wurtzite GaN (space group P63mc) / r2SCAN / elastic stiffness constant C33 400 GPa / elastic stiffness constant C44 98.0 GPa / elastic stiffness constant C66 115 GPa [observed: C33 = 398 GPa (wurtzite), C44 = 101 GPa (wurtzite), C66 = 123 GPa (wurtzite, single crystal, bulk)]
titanium silicon carbide MAX phase / HSE06+D3 / elastic stiffness constant C33 437 GPa / elastic stiffness constant C44 199 GPa / elastic stiffness constant C66 170 GPa
polydymite (trinickel tetrasulfide) / LDA / total magnetic moment per atom 0.00 Bohr magnetons per atom
chromium gallium carbide (space group P63/mmc) / PBEsol / volume per atom 10.8 Å³ per atom
marokite (CaMn2O4) / r²SCAN+rVV10 / ΔEf -2.56 eV per atom
1T-tin diselenide / rVV10 / volume per atom 27.1 Å³ per atom [observed: volume = 25.73 Å³/atom (diffraction)]
chromium arsenide (space group Pnma) / LAK / elastic stiffness constant C33 140 GPa / elastic stiffness constant C44 95.1 GPa / elastic stiffness constant C66 57.4 GPa
BaNd2O10Ti3 (space group P21/m) / PBE+D3 / a-axis length 7.723 Å / b-axis length 7.618 Å / lattice parameter c 14.345 Å / unit cell parameter beta 97.64 °
α-molybdenum disilicide (space group I4/mmm) / SCAN / bulk elastic modulus 219 GPa [observed: bulk modulus = 210 GPa]
rock-salt lutetium nitride / LDA / a-axis length 4.656 Å [observed: a = 4.76 Å (powder)]
rhombohedral titanium trifluoride (space group R-3c) / BLYP / spin magnetic moment μS on the titanium atom 0.73 μB
zirconium triselenide (space group P21/m) / r2SCAN / volume per atom 25.0 Å³ per atom [observed: volume = 23.89 Å³/atom (diffraction)]
rhombohedral bismuth telluride / r²SCAN+D4 (remark: without LO-TO splitting) / highest phonon wavenumber at q = 0 (without LO–TO splitting) 145 cm-1 [observed: highest zone-centre phonon = 134 cm⁻¹ (tetradymite, Raman spectroscopy)]
B1 rubidium chloride / HSE06 / low-frequency dielectric constant 5.4 [observed: static permittivity = 4.9 (NaCl structure, 300 K)]
CsCl-type CsBr (space group Pm-3m) / RPBE / elastic stiffness constant C33 21.8 GPa / elastic stiffness constant C44 1.4 GPa / elastic stiffness constant C66 1.4 GPa [observed: C44 = 7.5 GPa (CsCl type, single crystal, 298 K)]
GaMo4S8 (space group F-43m) / r2SCAN / a-axis length 9.790 Å [observed: a = 9.74 Å (diffraction)]